Calculated properties

compound	space group	theory	remark	result	observed
LiScF4	I4/mcm	DFT (r2SCAN)	-	calculated density 3.42 g/cm3; E_compound − E_competing phases 35 meV atom⁻¹; atomization energy per atom 5.39 eV atom⁻¹	-
B2TeO6	P-1	r2SCAN+rVV10	-	ΔH_f -1.85 eV atom⁻¹	-
LuHS	No. 129	r2SCAN+D4	-	electron band mass 0.36 m0	-
ZnV2O6 (zinc metavanadate)	No. 2	hybrid DFT (HSE06)	-	calculated min. direct gap 3.86 eV	ZnV2O6 (C2/m): smallest direct gap 2.6 eV (powder, diffuse reflectance)
bcc iron	No. 229	DFT (r2SCAN)	-	V/N 11.8 Å³ per atom	volume 11.77 Å³/atom (300 K, diffraction)
Na2MgTiS4	No. 3	DFT (r2SCAN)	-	ΔH_f -1.54 eV atom⁻¹	-
Li2PbBi	No. 225	DFT (r2SCAN)	-	ΔH_f -0.37 eV atom⁻¹	-
KNaSe3	No. 36	DFT (r2SCAN)	-	V/N 28.1 Å³ per atom	-
K2Pt3O4	No. 166	DFT (r2SCAN)	without LO-TO splitting	highest optical phonon frequency at Γ 601 cm-1	-
Li2CeCu2Si2	No. 166	r2SCAN+rVV10	-	calculated bandgap 0.00 eV	-
LiMgPdPt	F-43m	DFT (PBEsol)	-	room-temperature resistivity 3.1 μΩ cm	-
MgCr2O4 (magnesium chromite)	No. 63	r2SCAN+U	-	calculated density 4.87 g/cm3; E_compound − E_competing phases 97 meV atom⁻¹	MgCr2O4 (spinel, Fd-3m): density 4.4 g/cm³